Calculated properties

WC run on scheelite-type barium tungsten oxide (I41/a, no. 88) finished: compression modulus = 64 GPa; vs experiment: bulk modulus = 52 GPa (scheelite, 300 K, powder x-ray diffraction under pressure)
MACE-MPA-0 (machine-learned potential) run on tetragonal Cu4FeS4 (I-42m, no. 121) finished: compression modulus = 65 GPa
PBEsol run on tetragonal Au2BaBiIn (I-4m2, no. 119) finished: compression modulus = 63 GPa
PET-OMat-S (machine-learned potential) run on trigonal Co3Fe2Ga (P-3m1, no. 164) finished: compression modulus = 186 GPa
r2SCAN run on cubic Po3Se (Im-3m, no. 229) finished: compression modulus = 54 GPa
PBEsol run on orthorhombic MoPtTi3 (Cmcm, no. 63) finished: compression modulus = 186 GPa
PBEsol run on hexagonal AsSbY2 (P63/mmc, no. 194) finished: compression modulus = 73 GPa
HISS run on rhombohedral NbTa (R-3m, no. 166) finished: compression modulus = 208 GPa
MACE-MPA-0 (machine-learned potential) run on monoclinic As2BiLa6P2Sb (C2/m, no. 12) finished: compression modulus = 58 GPa
PBEsol run on monoclinic Ni3Ru4 (C2/m, no. 12) finished: compression modulus = 295 GPa
rVV10 run on AlGaTe2 (Cm) (remark: doubtful: it relaxed to a cell whose proportions differ from the given one's by over 8%) finished: compression modulus = 26 GPa
PBEsol run on monoclinic C5Ca4FeNi2 (C2/m, no. 12) (remark: not the ground state) finished: compression modulus = 84 GPa
PBEsol run on monoclinic C3Nb2V2 (C2/m, no. 12) finished: compression modulus = 240 GPa
MACE-MPA-0 (machine-learned potential) run on tetragonal Au4CaPdPt (I-4m2, no. 119) finished: compression modulus = 109 GPa
PBEsol run on Zr2PdSi2 (Immm) finished: compression modulus = 165 GPa
r2SCAN run on monoclinic CdHg2Se3TeZn (Cm, no. 8) finished: compression modulus = 50 GPa
PBEsol run on trigonal Ir3Si2 (P-3m1, no. 164) finished: compression modulus = 267 GPa
MACE-MPA-0+D3(BJ) (machine-learned potential) run on Bi2S2Se (R-3m) finished: compression modulus = 28 GPa
PET-OMat-S (machine-learned potential) run on monoclinic CrNbV2 (C2/m, no. 12) finished: compression modulus = 185 GPa
MACE-MPA-0+D3(BJ) (machine-learned potential) run on orthorhombic copper(I) dicyanamide (CuC2N3) (Cmcm, no. 63) finished: compression modulus = 33 GPa
r2SCAN run on rhombohedral Al6NbPt2W3 (R3m, no. 160) finished: compression modulus = 204 GPa
MACE-MPA-0 (machine-learned potential) run on tetragonal AlPb2Zr5 (I4/mcm, no. 140) finished: compression modulus = 98 GPa
PET-OMat-S+D3(BJ) (machine-learned potential) run on triclinic BrCl3I4Zr4 (P1, no. 1) finished: compression modulus = 28 GPa
MACE-MPA-0 (machine-learned potential) run on TiNi6Ge6 (P6/mmm) finished: compression modulus = 159 GPa
PET-OMat-S (machine-learned potential) run on orthorhombic Al6CoFeRu4 (Amm2, no. 38) (remark: not the ground state) finished: compression modulus = 182 GPa
PBEsol run on tetragonal As3Y2Zr (I4/mmm, no. 139) finished: compression modulus = 97 GPa
PBEsol run on hexagonal AgSc6Te2 (P-62m, no. 189) finished: compression modulus = 78 GPa
PBEsol run on CoNiCu (P4mm) finished: compression modulus = 209 GPa
MACE-MPA-0 (machine-learned potential) run on monoclinic Au3In2Pd2 (C2/m, no. 12) finished: compression modulus = 105 GPa
rVV10 run on Zr3S3Se2Te (P3m1) finished: compression modulus = 35 GPa
PBEsol run on hexagonal RbScTe2 (P63/mmc, no. 194) finished: compression modulus = 32 GPa
SevenNet-l3i5+D3(BJ) (machine-learned potential) run on SrCaCuSb (I-4m2) finished: compression modulus = 45 GPa